{"compound": "LaNiIn4", "space_group": "Cmcm, no. 63", "method": "r2SCAN+rVV10", "shear modulus [GPa]": 39, "Young's modulus [GPa]": 99}
{"compound": "CaSn5O11", "space_group": "Cmcm, no. 63", "method": "HSE06 hybrid DFT", "calculated band gap [eV]": 2.28}
{"compound": "SiTeS", "space_group": "P21/c", "method": "Boltzmann equation in r2SCAN+D4", "share of the lattice thermal conductivity that is tunnelling between modes at 300 K by the Boltzmann equation in r2SCAN [%]": 2.00, "mean lattice thermal conductivity at 300 K by the Boltzmann equation in r2SCAN [W/(m K)]": 3.26, "mean width of the phonons, as a share of their frequency, in r2SCAN with dispersion forces at 300 K [%]": 0.9, "lattice thermal conductivity in its worst direction at 300 K by the Boltzmann equation in r2SCAN [W/(m K)]": 1.23, "ratio of the lattice thermal conductivity in r2SCAN with dispersion forces at 300 K in the best direction to that in the worst": 4.21}
{"compound": "ZnSb4O9", "space_group": "P2/c, no. 13", "method": "r2SCAN meta-GGA", "mean linear thermal expansion at 300 K in the full quasi-harmonic approximation by r2SCAN [10⁻⁶/K]": 5.5, "share of the positive part of the expansion at 300 K that modes with a negative Grüneisen parameter cancel, by r2SCAN [%]": 5, "lowest thermal expansion in any direction at 300 K by r2SCAN [10⁻⁶/K]": -13.1, "highest thermal expansion in any direction at 300 K by r2SCAN [10⁻⁶/K]": 16.5}
{"compound": "MgFeGaO4", "space_group": "Imma, no. 74", "system": "temperature: 300", "method": "Boltzmann equation in the hybrid HSE06", "remark": "without scattering by spins", "mean lattice thermal conductivity at 300 K by the Boltzmann equation in HSE06 [W/(m K)]": 19.60, "lattice thermal conductivity in its worst direction at 300 K by the Boltzmann equation in HSE06 [W/(m K)]": 19.36, "ratio of the best direction's lattice thermal conductivity to the worst's at 300 K by the Boltzmann equation in HSE06": 1.03}
{"compound": "sigma-Ni2P2O7", "space_group": "P21/c", "method": "r2SCAN+U", "volume [Å³ per atom]": 10.4, "experimental value": "volume 10.42 Å³/atom (diffraction)"}
{"compound": "In2AlSb3", "space_group": "I-4m2, no. 119", "system": "(100) face", "method": "r2SCAN meta-GGA", "surface energy [J/m²]": 0.50}
{"compound": "Hf3O", "space_group": "R-3c, no. 167", "system": "(11-23) face", "method": "r2SCAN meta-GGA", "surface energy [J/m²]": 1.99}